DFT results

Mo2P3 (#187)
functional: PBEsol
intrinsic resistivity at 300 K: 26.5 uOhm cm

TiAg (#51), ε_biax = -1.2% in the (010) plane
functional: HSE06
cell volume per atom: 17.2 Å³/atom
lab value: unstrained TiAg (P4/mmm): volume = 17.17 Å³/atom (diffraction)

MgHg3S2Te2 (#38)
functional: HSE06
formation enthalpy: -0.46 eV per atom

CsPb2F5 (#139)
functional: WC
lowest zone-centre optic mode frequency (negative when imaginary): 39.65 cm^-1

Zr3Hf2AlC2 (P3m1)
functional: SCAN
calculated band gap: 0.00 eV

Ni3Pb (#221)
functional: PET-OMat-S (machine-learned potential)
lowest zone-centre optic mode frequency (negative when imaginary): 105.9 cm^-1

Na2LiRhCl6 (#146), ε_[0001] = +1.6%, uniaxial
functional: PBEsol+DMFT
largest long-lived d-shell local moment in the paramagnetic state: 0.000 Bohr magnetons
maximum short-time (τ = 0) d-shell moment: 1.082 Bohr magnetons

WAlO4 (#12)
functional: HSE06
calculated minimum vertical band gap: 2.393 eV